DFT results

We ran PET-MAD-S 1.6+D3(BJ) (machine-learned potential) on 4H-silicon carbide [P63mc, hexagonal] (under uniaxial strain of -3% in the [0001] direction, other dimensions fixed) and found that its energy difference ΔE with respect to the unstrained lattice is 15.43 meV/atom and its uniaxial stress (+ tensile, − compressive) is -16.34 GPa.

When CdHgBr4 [P-4m2] is calculated with HSEsol, the computed direct band gap is 2.722 eV.

When HfZrSi2Se8 [Pmm2] (at 7.5 GPa) is calculated with DFT-PBEsol, the computed bandgap is 0.0 eV.

We ran r2SCAN+D3(BJ) on Cu2Cd3Sn3O8 [P4mm] (remark: doubtful: it includes the strain energy of another functional's geometry) and found that its formation energy per atom is -1.0 eV per atom.

We ran EAM (force field) on NiAg [R-3m, rhombohedral] and found that its elastic modulus C44 is 33.46 GPa, its ν_H is 0.367, its aggregate compressional wave velocity V_P is 4.309 km s⁻¹, its aggregate shear-wave velocity V_S is 1.974 km s⁻¹ and its θ_D from elastic constants is 271.2 K.

We ran DFT (LDA) on TaMoPt2Se8 [P-6m2, hexagonal] and found that its N(E) within ~0.4 eV of E_F is 0.546 states/eV per atom.

When B27-titanium monoboride (biaxial ε_∥ = +2%, (001) plane) is calculated with DFT-PBEsol, the computed bandgap is 0.0 eV. When unstrained TiB (Pnma) is measured, the band gap is 0 eV (a metal, no gap).

When příbramite (copper antimony diselenide) [Pnma, orthorhombic] (biaxial ε_∥ = +3%, (001) plane) is calculated with DFT (r2SCAN), the electron effective mass is 0.35 m0.

When HfWCSi [R3m, rhombohedral] is calculated with PET-MAD-S 1.6 (machine-learned potential), the bulk elastic modulus is 199 GPa.

When HfZrSi2O8 [I-4m2] is calculated with DFT-PBE, the hole effective mass m_h* harmonically averaged over directions is 2.292 m0.

When a nanosheet of ordered Zr0.5Ti0.5SnS4 is calculated with DFT (LDA), the ionization potential is 6.6 eV.

We ran DFT (r2SCAN) on BaSrZr2O6 [P4/mmm] (+2% biaxial strain in the (001) plane, other dimensions held) and found that its computed bandgap is 3.6 eV.

When zinc-blende gallium nitride [F-43m, cubic] is calculated with PET-MAD-S 1.6 (machine-learned potential) (remark: without LO-TO splitting), the maximum zone-center phonon frequency (no LO-TO splitting) is 550 cm^-1. As measured, it has a highest zone-centre phonon of 552 cm⁻¹.

When MoN (molybdenum mononitride) [F-43m, cubic] is calculated with DFT (r2SCAN) (remark: doubtful: it includes the strain energy of another functional's geometry), the energy difference ΔE with respect to the P63/mmc phase is 377.1 meV/atom.

When SiO2 (silica) [P6222, hexagonal] (biaxial ε_∥ = +2%, (0001) plane) is calculated with DFT (r2SCAN), the computed direct band gap is 6.375 eV. As measured, unstrained SiO2 (P42/mnm) has an optical gap of 8.75 eV (single crystal, 290 K, optical absorption threshold).

We ran DFT-PBE on OsIrGe [P4/nmm, tetragonal] and found that its N(E) within ~0.2 eV of E_F is 1.051 states/eV per atom.

When FeCoPtNi [Pmmm, orthorhombic] (biaxial ε_∥ = +1.5%, (001) plane) is calculated with WC, the net magnetic moment μ is 1.4 μB/atom. Experiment gives unstrained Fe0.25Co0.25Ni0.25Pt0.25 (alloy, Fm-3m) a saturation moment per atom of 1.464 μB (magnetization isotherm at 50 K).

We ran rVV10 on GeSb2S4 [R3m, rhombohedral] (under 3 GPa pressure) and found that its a-axis lattice constant is 3.874 Å, its lattice parameter c is 36.75 Å, its mass density is 4.636 g/cm3, its mean nearest-neighbour (NN) spacing is 2.665 Å, its smallest first-neighbour distance of germanium is 2.532 Å and its maximum first-shell Ge–neighbour separation r_max is 2.532 Å.

When ScGaAl4N6 [Cm] is calculated with DFT (LDA) (remark: doubtful), the hole effective mass m_h* harmonically averaged over directions is 0.860 m0.

When Na2Ba2H3F3 [P-4m2, tetragonal] (under 3 GPa pressure) is calculated with PET-OMat-S (machine-learned potential), the cell volume per atom is 15 Å3/atom.

When wurtzite CdSe [P63mc] (+1.5% biaxial strain in the (0001) plane) is calculated with DFT-PBEsol, the lowest optical phonon frequency at Γ (imaginary shown as negative) is 34.13 cm^-1.

We ran PET-OMAD-S (machine-learned potential) on face-centered cubic titanium and found that its energy relative to the body-centred cubic (bcc) structure is -49.16 meV/atom.

We ran DFT-PBEsol on FeAs (iron arsenide) [F-43m, cubic] and found that its N(E) within ~0.2 eV of E_F is 0.794 states/eV per atom and its mean Fermi velocity ⟨v_F⟩ is 3.576 10⁵ m/s.

When ordered WS1.75Se0.25 [P3m1, trigonal] (+5.4% [1-100]/[0001] shear strain) is calculated with PBE+D3(BJ), the mean nearest-neighbour (NN) spacing is 2.416 Å, the smallest first-neighbour distance of sulfur is 2.401 Å and the maximum first-shell S–neighbour separation r_max is 2.413 Å.

When Gd4Rh4Si3 [C2/c] is calculated with PBE+U, the a-axis lattice constant is 20.82 Å, the b is 5.579 Å, the lattice parameter c is 7.775 Å and the angle between the a and c axes of the conventional cell is 109.0 °.

When β-cobalt aluminide is calculated with EAM (force field) (remark: without LO-TO splitting), the maximum zone-center phonon frequency (no LO-TO splitting) is 293 cm^-1.

We ran DFT-PBEsol on K2AgGaF6 [Fm-3m, cubic] and found that its formation energy per atom is -2.4 eV per atom.

We ran PBE+D3(BJ) on Ta3SeI7 [P63mc] (at 4 GPa) and found that its computed direct band gap is 0.603 eV.

We ran DFT-PBE on SrCaNi5Zn5 [Cmm2, orthorhombic] and found that its formation energy per atom is -0.2 eV per atom.

When Fe3PtNi2 [C2/m, monoclinic] (biaxial ε_∥ = +3%, (001) plane) is calculated with DFT-PBE, the computed bandgap is 0.0 eV.

We ran DFT-PBEsol on CdZnSnO4 [Imma, orthorhombic] (biaxial ε_∥ = -0.8%, (010) plane) and found that its a-axis lattice constant is 6.122 Å, its b is 6.457 Å, its lattice parameter c is 8.997 Å, its mass density is 6.733 g/cm3, its mean nearest-neighbour (NN) spacing is 2.047 Å and its smallest first-neighbour distance of oxygen is 1.970 Å.

We ran DFT (r2SCAN) on ordered Hf0.5Zr0.5N [P-6m2, hexagonal] (biaxial ε_∥ = +2.25%, (10-10) plane) and found that its N(E) within ~0.2 eV of E_F is 0.271 states/eV per atom.